Simulation summary

With HSE06, we obtain for the carbon-carbon pair (C_{O}–C_{O}) in α-quartz silicon dioxide (charge +1, spin 1/2, about C1 symmetry, nucleus: Si with 3 O at 1.59 to 1.60 Å and 1 C at 1.88 Å, 3.08 Å from the atom with the most spin) (remark: this charge is never the stable one; the isotropic part lacks core polarization) a principal ²⁹Si hyperfine value (smallest in size) of -79.7 MHz, a principal ²⁹Si hyperfine value (middle in size) of -79.9 MHz and a principal ²⁹Si hyperfine value (largest in size) of -104 MHz.
With ωB97M-V//r2SCAN+rVV10, we obtain for InMe3 adsorbed on a free monolayer of WS2 (coverage 0.72 per nm², intact) (remark: not checked against measurements) an adsorption energy (negative if bound) of -0.63 eV.
Calculations on an isolated pair of neutral B and Ne atoms (lowest electronic state found, head-on collision, by centre-of-mass energy) with scalar-relativistic ωB97M-V (remark: not checked against measurements) yield a distance of closest approach (at 1 eV) of 1.727 Å, a distance of closest approach (at 3 eV) of 1.336 Å, a distance of closest approach (at 10 eV) of 1.005 Å, a distance of closest approach (at 30 eV) of 0.786 Å, a distance of closest approach (at 100 eV) of 0.578 Å and a distance of closest approach (at 300 eV) of 0.4006 Å.
Calculations on a Zn atom (neighbours O at 1.97, 2.01 and 2.02 Å; H at 1.62 Å; nearest metal Zn at 2.82 Å; 1.62 Å from the defect) at an O vacancy holding two H (charge 0; as two H on metals; the missing O was bonded to 1 In and 3 Zn; nearest metals Zn at 1.9 Å, Zn at 2.1 Å, Zn at 2.3 Å, In at 2.6 Å and Zn at 3.1 Å) in amorphous multicomponent oxide with In, Ga and Zn cations in a mole ratio of 1:1:4 with LAK ΔSCF on r2SCAN geometries (remark: not checked against measurements; a learned potential made the glass) yield a core-level Zn 2p binding-energy shift (relative to its element's mean in the defect-free film) of 0.38 eV.
With RPBE on r2SCAN geometries, we obtain for Ru migration by the vacancy mechanism in ZrN (space group Fm-3m) (on N's site, paired with a vacancy of N, rich limits set by the pure elements or spontaneous vacancies, ignoring other compounds) (remark: the same calculation in r2SCAN missed its lab check; diffusion in real samples may be far faster) an activation energy of diffusion with equilibrium vacancies (Zr-rich) of 2.81 eV and an activation energy of diffusion with equilibrium vacancies (N-rich) of 4.78 eV.
Calculations on the gas-phase dissociation ZrCl(OEt) → ZrCl + OEt with ωB97M-V//ωB97X-D3(BJ) (remark: not checked against measurements; a ground state's spin is unsure; a structure keeps a stray imaginary mode) yield a bond dissociation energy at 0 K of 5.16 eV.
With r2SCAN-D4//ωB97X-D3(BJ), we obtain for gaseous GaCl2(NSi2H6) (name: dichloro(disilylamido)gallium) (remark: this method's mean absolute error is over its lab check's limit) a vertical ionization energy of 9.63 eV.
With r2SCAN ΔSCF, we obtain for an O atom (neighbours Ga at 1.84 Å (which has 4 O), Ga at 1.86 Å (5 O), In at 2.16 Å (5 O); 2.59 Å from the defect) at interstitial H (charge -1; as H on metal; nearest metals Zn at 1.7 Å, In at 1.9 Å, Zn at 2.7 Å, In at 2.9 Å and Ga at 3.3 Å) in InGaZnO4 (amorphous) (remark: not checked against measurements; a learned potential made the glass; usually not the lowest form at this charge; includes a lasting rearrangement of the glass; without the cell's charged background, about 0.2 eV higher per unit of positive charge) a core-level O 1s binding-energy shift (relative to its element's mean in the defect-free film) of 0.44 eV.
With HSE06-D3(BJ)//r2SCAN+rVV10, we obtain for the reaction HfCl4 → HfCl3* + Cl* at a full inhibitor layer of butylamine (bound by BuNH2 + OH* → C4H10N* + H2O; 4.2 per nm²), less one molecule per cell, on amorphous HfO2 with 6.7 OH/nm² (1.19 nm² cell) (remark: not checked against measurements; an unconfirmed saddle; one patch of a glass that a learned potential made) a transition-state energy (relative to the separated reactants) of -2.05 eV, an activation barrier (from the adsorbed state) of 0.18 eV and a shift of the transition-state energy by the inhibitor (inhibited less uninhibited surface, each at its best site) of 0.32 eV.
Calculations on a surface Co atom (bonded to 9 Co, and to F of the adsorbate; level with the adsorbate-free surface's top heavy atom; one of 6 alike) beside reacted NF3 (split into N (on Co) and 3 × F (on Co)) on bare Co(0001) (coverage 1.19 per nm²) with RPBE ΔSCF on r2SCAN+rVV10 geometries (remark: its lab check passed, but had no case like this; its calibration, in a metal, may not carry over; other products may be lower; about the mean of a spin-split line) yield a core-level Co 2p3/2 binding energy (from the Fermi level, calibrated to one measured line) of 778.13 eV.
With r²SCAN, we obtain for orthorhombic copper germanium selenide (axes a < c < b) a lattice constant a of 3.987 Å, a lattice constant b of 11.725 Å and a lattice constant c of 5.537 Å. As measured, it has a = 11.854, b = 3.954, c = 5.489 Å (polycrystal, 295 K, powder X-ray diffraction, on the paper's own axes).
With optB88-vdW//r2SCAN+rVV10, we obtain for the reaction Mo(MeCp)(CO)2(NO) → O* + C8H7MoNO2* (Mo(MeCp)(CO)2(NO) = dicarbonyl(methylcyclopentadienyl)(nitrosyl)molybdenum) at a full inhibitor layer of acetylacetone (enol) (bound by Hacac → C5H7O2* + ½ H2; 2.7 per nm²), less one molecule per cell, on clean (110) surface of tungsten (1.48 nm² cell) (remark: not checked against measurements) a reaction energy (from the separated reactants to the adsorbed products) of -8.62 eV.
With r²SCAN, we obtain for the interface of fcc Rh and C11b WSi2 with Rh(111) ∥ WSi2(110) (listed from the bottom up, matched at 3:1 surface cells, strained by up to 1.7%, close-packed rows parallel) (remark: an idealized interface) a net Bader charge per area of the lower Rh of -5.4 e/nm² and a net Bader charge per area of the upper WSi2 of 5.4 e/nm².
With HSE06, we obtain for Ge substituting for Se in free-standing monolayer InSe (remark: such sites, shapes and spins missed their lab check) a net spin moment (charge -2) of 0.0 μB, a distance from the Ge atom to its nearest neighbour, In (charge -2) of 2.64 Å and a Bader charge of the Ge atom (charge -2) of -0.27 e.
Calculations on the reaction Si-N + NH3 → Si-NH2 + H-N of one molecule with one Si-N bond in amorphous phase of Hf2Si2O5N2 (mean over 3 typical bonds) with PBE0-D3(BJ) on r2SCAN+rVV10 geometries (remark: the same calculation in r2SCAN+rVV10 missed its lab check on reaction energies; a learned potential made the glass; the search is unsure in glasses with a metal; at some sites the attacked bond doesn't fully break) yield a reaction energy (from the free gas and the empty glass, negative if favourable) of 1.18 eV.
Calculations on Ag migration by the vacancy mechanism in TaSi2 (space group P6222) (on Ta's site, paired with a vacancy of Ta) with RPBE on r2SCAN geometries (remark: not checked against measurements) yield a solute-vacancy binding energy (positive if they attract) of 0.18 eV.
With rev-vdW-DF2, we obtain for an ordered monolayer of the thiol C11H24S (R-SH → RS* + ½ H2, R = undecyl) on pristine (111) facet of Cu (5.21 molecules per nm², 2 per cell) (remark: not checked against measurements; without the metal adatoms that real thiolates bind) a reaction energy per molecule (from the uncoated surface and the gas, negative if favourable) of -1.97 eV and a reaction energy per area (from the uncoated surface and the gas, negative if favourable) of -10.2 eV/nm².
Calculations on the gas-phase reaction InCl2(SH) → InCl2 + SH with ωB97M(2)//PBE0-D3(BJ) (remark: not checked against measurements) yield a bond dissociation enthalpy at 298 K of 296.5 kJ/mol.
With harmonic transition-state theory on optB88-vdW//rev-vdW-DF2, we obtain for the reaction Ir(MeCp)(chd)* → Ir(cyclo[C(CH2)CHCHCHCH])(chd)* + H* on Ir(111) precovered with 5.0 O per nm² (1.61 nm² cell, chd: 1,3-cyclohexadiene) (remark: the same calculation in rev-vdW-DF2 missed its lab check on clean surfaces' barriers; any barrier to entering the layer is left out; may be too fast, as any rise to the separated fragments isn't counted) a log10 of the reaction probability per collision from the gas (300 °C, if the layer doesn't block it) of -0.1.
Calculations on the gas-phase oxidative addition Ir(C2H4)(acac) + NH3 → IrH(C2H4)(acac)(NH2) (acac: acetylacetonate) with ωB97X-D3(BJ) yield a Hirshfeld charge on the Ir in the product of 0.27 e.
Calculations on the gas-phase reaction SeH(SMe) → Se + MeSH with ωB97M-V//PBE0-D3(BJ) (remark: not checked against measurements; the saddle lies below the separated products; the products need a change of spin) yield an activation enthalpy at 298 K (one step) of 145.6 kJ/mol, a Gibbs energy of activation at 298 K and 1 bar (one step) of 147 kJ/mol, a Gibbs energy of activation at 500 K and 1 bar (one step) of 148 kJ/mol and a Gibbs energy of activation at 700 K and 1 bar (one step) of 150 kJ/mol.
Calculations on orthorhombic scandium digermanide (space group Cmcm) with RPBE + Boltzmann transport (remark: the same calculation in r2SCAN missed its lab check) yield an electron mean free path at 295 K, as ρλ over the phonon-limited resistivity (along a) of 6.48 nm, an electron mean free path at 295 K, as ρλ over the phonon-limited resistivity (along b) of 6.10 nm, an electron mean free path at 295 K, as ρλ over the phonon-limited resistivity (along c) of 6.92 nm, a current-weighted electron mean free path at 295 K (along a) of 6.91 nm, a current-weighted electron mean free path at 295 K (along b) of 6.64 nm and a current-weighted electron mean free path at 295 K (along c) of 7.25 nm.
Calculations on the In + Te system (two neutral atoms in free space) (lowest electronic state found, relative to the separate atoms) with scalar-relativistic ωB97M-V (remark: not checked against measurements) yield an interaction energy (2.4 Å apart) of -2.207 eV.
With PBEsol, we obtain for tetragonal Sc-Cu compound ScCu2 (space group I4/mmm) (remark: not checked against measurements) an electron-phonon coupling constant λ of 0.211, a transport electron-phonon coupling constant λ_tr (along a) of 0.244, a transport electron-phonon coupling constant λ_tr (along c) of 0.208 and a logarithmic average phonon energy ω_log of 15.1 meV.